Simulation summary

crystal	symmetry	case	expt.	functional	remark	result
AgSc4AlSe8	P-42m	-1.2% uniaxial strain along [100]	-	r2SCAN	-	calculated Eg^dir 1.933 eV
δ-tripotassium hexafluoroaluminate	-	-1% biaxial strain in the (001) plane	-	HSEsol	-	calculated Eg^dir 8.534 eV
Pb₂GeSe₄	P2₁/m	on the lattice of Ba2GeSe4	unstrained Pb2GeSe4 (I-43d): band gap 1.42 eV (optical)	HSE06	-	calculated Eg^dir 1.617 eV
Co4P4Se3S	R3	-	-	HSE06	-	calculated Eg^dir 2.162 eV
urea phase IV (CH₄N₂O)	-	at 1 GPa	-	HSE06+D3(BJ)	doubtful: it relaxed to a cell whose proportions differ from the given one's by over 8%	calculated Eg^dir 7.201 eV; directional harmonic mean hole mass ⟨1/mh*⟩⁻¹ 3.041 mₑ
Mg₂HgZnS₄	Cm	-	-	HSE06	-	calculated Eg^dir 2.428 eV; median optical excitation energy 7.474 eV
Cd₃Hg₅O₈	P1	at 6 GPa	-	LDA	-	calculated Eg^dir 0.591 eV
α-quartz germanium oxide	-	-	band gap 6.6 eV (hexagonal, quartz type)	HSE06	-	calculated Eg^dir 5.631 eV